{"compound": "Ge2BiGaS5", "space_group": "P3m1", "system": "at 1.5 GPa", "method": "HSE06", "theoretical band gap [eV]": 0.58}
{"compound": "Ga2AlN3", "space_group": "Cc", "experiment": "Ga2AlN3 (alloy, P63mc): band gap = 4.09 eV (film, photoluminescence peak)", "method": "r2SCAN", "theoretical band gap [eV]": 2.92}
{"compound": "Ba3In2O5F2", "space_group": "I4/mmm", "method": "HSE03", "theoretical band gap [eV]": 3.12}
{"compound": "LaLuSc2O6", "space_group": "P-3m1", "system": "-0.5% biaxial strain in the (0001) plane", "method": "HSE06", "theoretical band gap [eV]": 4.86}